purple gold (Al2Au) by DFT-PBEsol → volume 18.0 Å³/atom; vs measured: volume 18.00 Å³/atom (diffraction)
rhombohedral HfSiC2 (space group #160) by DFT-r2SCAN → volume 13.1 Å³/atom